Computed values

## NaO2Sc (P6_3/mmc, No. 194)
AM05 results
computed lowest direct bandgap: 4.445 eV

## Cu4Fe2GeS8Si (Pm, No. 6)
SevenNet-l3i5 (machine-learned potential) results
remark: without LO-TO splitting
highest-frequency Γ mode without LO–TO splitting: 464 1/cm

## AgAl3Ni2 (P2/m, No. 10)
r²SCAN results
cell parameter a: 4.254 Å
b-axis length: 2.924 Å
unit-cell edge length c: 6.674 Å
density: 6.451 g cm⁻³
average nearest-neighbor distance: 2.497 Å
mean Ag–neighbor distance (14 nearest neighbors): 2.777 Å

## Cd3Zn2Te5 (I-4m2)
PET-MAD-S 1.6 (machine-learned potential) results
formation energy from the elements: -0.58 eV/atom

## In2Nb5Ti (I4/mmm, No. 139)
PET-OMAD-S (machine-learned potential) results
lowest optical phonon frequency at Γ (imaginary shown as negative): 68.56 1/cm

## Al2Se3 (Imm2, No. 44)
HISS results
computed bandgap energy: 2.79 eV
measured: Al2Se3 (α): band gap = 3.1 eV

## FHNa (C2/m, No. 12)
PBEsol+D4 results
computed bandgap energy: 6.24 eV

## chalcopyrite BeGeN2, biaxially strained by +0.8% in the (001) plane
r²SCAN results
cell parameter a: 4.216 Å
unit-cell edge length c: 8.386 Å
density: 4.887 g cm⁻³
average nearest-neighbor distance: 1.802 Å
d_min(N–first shell): 1.781 Å
longest N–neighbour distance in the first coordination sphere: 1.865 Å

## Se (P3_121, No. 152), [11-20], [0001] shear strain component = +0.75%
rev-vdW-DF2 results
remark: without LO-TO splitting
highest-frequency Γ mode without LO–TO splitting: 197 1/cm
measured: unstrained Se (trigonal, P3121): highest zone-centre phonon = 237 cm⁻¹ (A1 mode, Raman scattering)

## AuHfLu2 (P4/mmm, No. 123)
r²SCAN results
electronic density of states near the Fermi level (within about 0.2 eV): 0.821 states/eV per atom
avg. Fermi velocity v_F: 3.536 10⁵ m/s

## Pd2AuCu3 (P4/mmm)
HSE results
electronic density of states near the Fermi level (within about 0.2 eV): 0.186 states/eV per atom

## NbTiB4 (P6/mmm)
HSEsol+SOC results
electronic density of states near the Fermi level (within about 0.2 eV): 0.201 states/eV per atom

## r-BN (R3m, No. 160), under an applied pressure of 3 GPa
mTASK results
computed lowest direct bandgap: 6.852 eV
measured: BN (hexagonal (layered), P63/mmc): smallest direct gap = 6.42 eV (film, 300 K, photocurrent excitation spectroscopy)

## ordered Sn0.25Si0.25Ge0.5 (Pmn2_1, No. 31)
LDA results
computed bandgap energy: 0.36 eV

## As4Cd4CsK2Rb (C2/m, No. 12), -1.2% uniaxial deformation along [001]
HSE results
computed bandgap energy: 0.47 eV

## TiNbSiGe (Pmm2)
r²SCAN results
volume per atom: 15.8 A^3/atom

## Ba2IrNZn (P4/mmm, No. 123), +1% uniaxial deformation along [110]
HISS results
computed bandgap energy: 0.00 eV

## Li4PoTe (P4/mmm)
optPBE-vdW results
volume per atom: 24.2 A^3/atom

## hafnon (HfO4Si), +0.5% uniaxial deformation along [001]
SevenNet-l3i5 (machine-learned potential) results
E(ε) − E(0): 0.301 meV per atom
uniaxial stress (tension positive): 1.776 GPa

## Cd2STe3Zn2 (C2, No. 5)
HSE results
cell parameter a: 13.64 Å
b-axis length: 6.202 Å
unit-cell edge length c: 6.195 Å
density: 5.446 g cm⁻³
average nearest-neighbor distance: 2.538 Å
conventional unit-cell parameter β: 116.3 °

## C2SiTa (P6_3mc, No. 186)
SevenNet-l3i5 (machine-learned potential) results
formation energy from the elements: -0.01 eV/atom

## F6GeInNa (P312, No. 149), with the lattice vectors of NaInSnF6
GGA-PBEsol results
lowest optical phonon frequency at Γ (imaginary shown as negative): 37.86 1/cm
mean electronic dielectric constant ε_∞: 2.309
n_∞ (orientational average): 1.520
refractive index difference n_e − n_o: 0.016

## TiGeO4 (C2/m)
GGA-PBEsol results
lowest optical phonon frequency at Γ (imaginary shown as negative): 113.0 1/cm
orientation-averaged phonon thermal conductivity at room temperature: 12.24 W/(m K)
mean phonon thermal conductivity κ_ph at room temperature, excluding phonon-isotope scattering: 12.35 W/(m K)

## K4P2PtS8 (P-1, No. 2)
r²SCAN results
remark: doubtful
effective mass of electrons: 1.68 m0

## Ba2Cd2Sr (P-3m1, No. 164), with the lattice vectors of Ba2SrIn2
r²SCAN results
bulk resistivity at room temperature: 94.9 μΩ·cm

## AsGa2Te (R-3m, No. 166)
OFR2 results
volume per atom: 21.2 A^3/atom

## PbSiO3 (Pm-3m)
rMS-RPBEl results
computed bandgap energy: 1.71 eV

## Cd3Mg3S4Te2 (P3m1, No. 156)
HSE results
effective mass of electrons: 0.21 m0

## C3NbVW (I4mm, No. 107)
r²SCAN results
remark: without LO-TO splitting
highest-frequency Γ mode without LO–TO splitting: 754 1/cm

## BiCa2P2Pb2SbSr2 (Cm, No. 8)
GGA-PBEsol results
lowest optical phonon frequency at Γ (imaginary shown as negative): 30.50 1/cm

## AlVPd2 (P4/mmm)
HSE results
remark: without LO-TO splitting
highest-frequency Γ mode without LO–TO splitting: 317 1/cm

## ZrTiAg (I4mm)
PET-OMat-S (machine-learned potential) results
single-crystal elastic constant C44: 57.34 GPa
polycrystalline Poisson's ratio ν (Hill average): 0.327
longitudinal acoustic velocity (polycrystalline average): 4.638 km/s
isotropic aggregate V_S: 2.350 km/s
Debye temperature from elastic wave velocities: 291.8 K